First-principles data

| compound | space group | case | method | result | observed |
|---|---|---|---|---|---|
| pyrite-type MnS2 | - | - | r2SCAN+D4 | c33 127 GPa; c44 38.2 GPa; c66 38.2 GPa | - |
| cubic Laves phase ScAl2 | - | - | AM05 | mean atomic volume 17.8 Å3/atom | - |
| TaNi3 | P2_1/m, #11 | - | DFT-r2SCAN | lattice parameter a 4.505 Å; length of lattice vector b 5.081 Å; lattice parameter c 8.575 Å; unit-cell angle β 100.83 degrees | a = 4.532, b = 5.125, c = 8.632 Å (quoted cell, on the paper's own axes) |
| ilmenite NaBiO3 | R-3, #148 | on the r2SCAN structure | HLE17 | computed direct band gap 1.80 eV | - |
| ScMn2 Laves phase | - | - | rev-vdW-DF2 | E_f -0.20 eV per atom | - |
| sillenite Bi12GeO20 | - | - | r2SCAN+rVV10 | lattice parameter a 10.113 Å | a = 10.143 Å (cubic, single crystal) |
| Ba3Sr2Ti5O15 | C2/m, #12 | - | DFT-r2SCAN | lattice parameter c 6.860 Å | - |
| schreibersite (Fe3P) | - | - | PBE+U | mean atomic volume 13.5 Å3/atom | - |